At the DFT-PBE level, HfTi2W8Zr (P3m1) shows a formation energy per atom of 0.0 eV per atom.

According to PET-OMat-S (machine-learned potential), SrAl3Ga (I-4m2) has a formation energy per atom of -0.3 eV per atom.

At the DFT-PBE level, a 2D slab of Ge2SbScSe5 (P3m1) (layer number N = 1) (remark: doubtful: it includes the strain energy of another functional's geometry) shows a formation energy per atom of -0.6 eV per atom.

At the PET-MAD-S 1.6+D3(BJ) (machine-learned potential) level, Hf3S16Sn4Zr (P2/m) shows a formation energy per atom of -1.2 eV per atom.

At the revPBE level, Na2LiRh3O6 (C2/m) (remark: doubtful: it includes the strain energy of another functional's geometry) shows a formation energy per atom of -1.1 eV per atom.

According to r2SCAN+D3(BJ), Mg3Zn2O5 (R-3m) (remark: doubtful: it includes the strain energy of another functional's geometry) has a formation energy per atom of -2.4 eV per atom.

According to PBE+D3(BJ), Ga4GeS8 (C2/m) (remark: doubtful: it includes the strain energy of another functional's geometry) has a formation energy per atom of -0.6 eV per atom.

At the PET-OMAD-S (machine-learned potential) level, Au3In (Pmmn) shows a formation energy per atom of -0.1 eV per atom.

According to optB88-vdW, a 2D slab of α-titanium(III) bromide (layer number N = 1) (remark: doubtful: it includes the strain energy of another functional's geometry) has a formation energy per atom of -1.5 eV per atom.

Experimentally, AsCuS (Pnma) has a formation enthalpy of -64.3 kJ/mol, or -0.222 eV per atom (at 298 K, by electromotive force measurements). According to PBE+D3, lautite (AsCuS) (Pnma) (remark: doubtful: it includes the strain energy of another functional's geometry) has a formation energy per atom of -0.2 eV per atom.

In the lab, SnF2 (C2/c) shows a formation enthalpy of -648.5 kJ/mol (298.15 K). According to DFT-PBEsol, gamma-SnF2 (P41212) has a formation energy per atom of -2.3 eV per atom.

According to DFT-PBEsol, CoNi3Si4 (Pm) has a formation energy per atom of -0.6 eV per atom.

According to PET-MAD-S 1.6+D3(BJ) (machine-learned potential), In2Al3As5 (R3m) has a formation energy per atom of -0.5 eV per atom.

At the DFT (r2SCAN) level, Al7InN4P4 (Cm) (remark: doubtful: it includes the strain energy of another functional's geometry) shows a formation energy per atom of -0.9 eV per atom.

At the PET-OMat-S (machine-learned potential) level, Bi2Ge2SeTe4 (Cm) shows a formation energy per atom of -0.1 eV per atom.

According to MACE-MPA-0 (machine-learned potential), Al2GaLaO6 (R3) has a formation energy per atom of -2.9 eV per atom.